First-principles data

Ga3P2N (I-4m2, #119) by PBE0@PBE → calculated minimum direct band gap 1.754 eV
rock-salt CaO, +0.8% uniaxial strain along [111] by PBE0@PBE → calculated minimum direct band gap 6.761 eV [experimental value: unstrained CaO (NaCl type, Fm-3m): smallest direct gap 6.88 eV (single crystal, 2 K, direct gap at X point)]
RbN3 (P4/mmm), +1.5% biaxial strain in the (100) plane by r²SCAN → calculated minimum direct band gap 4.188 eV
NaCl-type RbI, at 1 GPa by HSE → calculated minimum direct band gap 5.202 eV [experimental value: RbI (rocksalt, Fm-3m) at ambient pressure: band gap 6.1 eV]
O3-NaScO2 (R-3m), at 4 GPa by GGA-PBEsol → calculated minimum direct band gap 4.750 eV
zinc-blende CdTe (F-43m, #216), +0.5% biaxial strain in the (001) plane by PBE+D3(BJ) → calculated minimum direct band gap 0.800 eV [experimental value: unstrained CdTe (zincblende, F-43m): band gap 1.43 eV (298 K)]
cubic AlP, -0.5% biaxial strain in the (001) plane by HSE → calculated minimum direct band gap 4.226 eV [experimental value: unstrained AlP (zincblende, F-43m): smallest direct gap 3.63 eV (4 K, optical)]
LiBaF3 (Pm-3m, #221) by GW (G0W0 from PBE) → calculated minimum direct band gap 9.911 eV [experimental value: optical gap 10.08 eV (single crystal, VUV absorption edge)]
CsYTe2 (R-3m) by PBE0@PBE → calculated minimum direct band gap 3.445 eV
CaGeO3 (R-3c, #167) by r²SCAN → calculated minimum direct band gap 3.497 eV
zinc-blende InP (F-43m, #216), -1.5% biaxial strain in the (001) plane by RPBE → calculated minimum direct band gap 0.446 eV [experimental value: unstrained InP (sphalerite, F-43m): band gap 1.3 eV]
LuCuS2 (P3m1, #156), on the lattice of ScCuS2 by HSE → calculated minimum direct band gap 3.057 eV
wurtzite MgSe, +2% biaxial strain in the (0001) plane by PBE0@PBE → calculated minimum direct band gap 3.998 eV [experimental value: unstrained MgSe (zinc blende, F-43m): band gap 4.05 eV (300 K)]
layered LiNbO2, at 16 GPa by GW (G0W0 from PBEsol) → calculated minimum direct band gap 2.546 eV
rock-salt CaSe (Fm-3m), at 2 GPa by DFT-LDA → calculated minimum direct band gap 2.720 eV [experimental value: CaSe (Fm-3m) at ambient pressure: smallest direct gap 4.9 eV (at an unstated temperature)]
TiSi3C4 (P-4m2, #115), +2% biaxial strain in the (001) plane, other dimensions held by GFN1-xTB (tight binding) → calculated minimum direct band gap 0.923 eV
Sc2AlN3 (I4/mmm), +3% uniaxial strain along [001] by PBE0 → calculated minimum direct band gap 2.237 eV
ordered ZnS0.5Se0.5 (P3m1, #156) by revTPSS → calculated minimum direct band gap 1.751 eV
rock-salt AgBr (Fm-3m), at 2 GPa by HSE → calculated minimum direct band gap 3.929 eV [experimental value: AgBr (phase not stated) at ambient pressure: smallest direct gap 4.44 eV (4.2 K, exciton peak plus binding energy, optical absorption)]
MgS2 (Pa-3, #205) by HSE06@PBE → calculated minimum direct band gap 3.732 eV
Mg3Sb2 (P-3m1, #164), -1% uniaxial strain along [11-20] by GW (G0W0 from PBE) → calculated minimum direct band gap 1.722 eV
antifluorite Na2S by GGA-PBEsol → calculated minimum direct band gap 2.418 eV
B1 SrS by LDA (VWN) → calculated minimum direct band gap 2.704 eV [experimental value: smallest direct gap 4.83 eV (NaCl type, single crystal, 2 K, direct gap at X point)]
beta-HGaO2 by HSE06@PBE → calculated minimum direct band gap 5.095 eV [experimental value: HGaO2 (Pnma): band gap 4.9 eV (nanostructure, UV-vis absorption)]